Calculated properties

We ran PBEsol on CaO3Ta [Pm-3m] (uniaxial strain ∥ [110]: +1.5%) and found that its volume per atom is 12.7 Å^3/atom.
We ran GFN1-xTB (tight binding) on CdPb3SeTe3 [Pmmm] (uniaxial strain ∥ [010]: -2.4%) and found that its E_strained − E_unstrained is 13.12 meV/atom and its longitudinal stress in uniaxial tension (+) or compression (−) is -6.235 GPa.
We ran PBE on Hf4Co7Ge6 [Im-3m] (-1.5% biaxial strain in the (001) plane) and found that its D_calc is 10.97 g/cc, its mean nearest-neighbour distance is 2.483 Å, its minimum distance from Ge to its nearest neighbors is 2.394 Å, its maximum distance from Ge to its first-shell neighbors is 2.525 Å and its perpendicular strain ε⊥ along the (001) normal is 1.209 %.
When NbWSi4 [F222] is calculated with PET-OMat-S (machine-learned potential), the formation energy is -0.39 eV per atom.
We ran PBE on MoW6 [R-3] ((0001) plane strained biaxially by +4.5%) and found that its E_strained − E_unstrained is 100.0 meV/atom and its half-trace of the in-plane stress tensor (compression negative) is 20.88 GPa.
When CaMgTe2 [P3m1] ((0001) plane strained biaxially by +2.4%) is calculated with PBEsol, the low-frequency dielectric constant is 7.7.
We ran PBEsol+D3 on indium phosphide (InP) [R-3m] (under 12 GPa) and found that its theoretical lowest direct bandgap is 0.845 eV. Experiment gives InP (F-43m) at ambient pressure a band gap of 1.35 eV (300 K).
When In2LaN3 [P-3m1] is calculated with PET-OMAD-S (machine-learned potential), the volume per atom is 14.2 Å^3/atom.
We ran PET-OMAD-S (machine-learned potential) on N7Ti4V3 [C2/m] (uniaxial strain ∥ [100]: -1%) and found that its volume per atom is 8.9 Å^3/atom.
When an isolated sheet of Pt3S5Se (strained +0.75% along both in-plane axes) is calculated with PBEsol, the mean nearest-neighbour distance is 2.395 Å, the distance between the outermost atomic planes is 2.542 Å, the minimum distance from Se to its nearest neighbors is 2.487 Å and the maximum distance from Se to its first-shell neighbors is 2.487 Å.
When Ni2InBi [P4mm] (at 16 GPa) is calculated with PBEsol, the density of states within about 0.2 eV of the Fermi energy is 0.376 states/eV per atom and the mean Fermi speed is 5.830 10⁵ m/s.
We ran PBE on LaSbTe [P4/nmm] ((110) plane strained biaxially by -0.8%) and found that its E_strained − E_unstrained is 1.683 meV/atom and its half-trace of the in-plane stress tensor (compression negative) is -1.088 GPa.
When tellurium (Te) [Pm-3m] is calculated with r2SCAN, the volume per atom is 32.4 Å^3/atom. As measured, Te (P3121) has a volume of 33.94 Å³/atom (diffraction).
We ran PBE on chalcopyrite AgGaS2 [I-42d] (remark: without LO-TO splitting) and found that its top zone-centre optical mode is 344 cm-1. As measured, it has a highest zone-centre phonon of 368 cm⁻¹ (a transverse E mode).
We ran PET-OMat-S (machine-learned potential) on Ba2O6SnTi [Amm2] and found that its volume per atom is 14.2 Å^3/atom.
We ran PBEsol on Ca6CdSr [P4/mmm] ((001) plane strained biaxially by +0.8%) and found that its perpendicular strain ε⊥ along the (001) normal is -1.206 %.
We ran MACE-MPA-0 (machine-learned potential) on CuInO [P2/c] (remark: doubtful: it relaxed to a cell whose proportions differ from the given one's by over 8%) and found that its compression modulus is 36 GPa.
When Ca2Cd2O3S [P4/mmm] is calculated with PBEsol, the volume per atom is 15.6 Å^3/atom.
We ran PW91 on Ag2TmY [Fm-3m] ((111) plane strained biaxially by -0.75%) and found that its density of states within about 0.2 eV of the Fermi energy is 3.505 states/eV per atom, its mean Fermi speed is 1.069 10⁵ m/s, its electron spin polarization in an energy window around EF is -81.50 % and its maximum site-projected spin moment is 1.279 Bohr magnetons.
When CdZn3S2Se2 [R3m] (-1.2% biaxial strain in the (11-20) plane) is calculated with Stillinger-Weber (force field), the E_strained − E_unstrained is 2.747 meV/atom and the half-trace of the in-plane stress tensor (compression negative) is -1.654 GPa.
When Bi2FeLaO6 [R3] (under 10 GPa) is calculated with LDA, the magnetization M is 0.50 μB/atom.
We ran r2SCAN on Cs3F7Fe2 [I4/mmm] and found that its maximum site-projected spin moment is 3.680 Bohr magnetons.
When monoclinic gallium oxide (uniaxial strain ∥ [010]: +2%) is calculated with PBE, the cell length a is 12.33 Å, the b-axis length is 3.149 Å, the cell length c is 5.889 Å, the D_calc is 5.607 g/cc, the mean nearest-neighbour distance is 1.890 Å and the minimum distance from Ga to its nearest neighbors is 1.860 Å. In the lab, Ga2O3 (C2/m) shows a = 4.982, c = 13.433 Å (298 K, on the paper's own axes). In the lab, unstrained Ga2O3 (β, C2/m) shows a density of 5.88 g/cm³ (X-ray density).
When FeNiSe2 [P-3m1] is calculated with PBE+SOC, the density of states within about 0.2 eV of the Fermi energy is 1.058 states/eV per atom and the mean Fermi speed is 2.532 10⁵ m/s.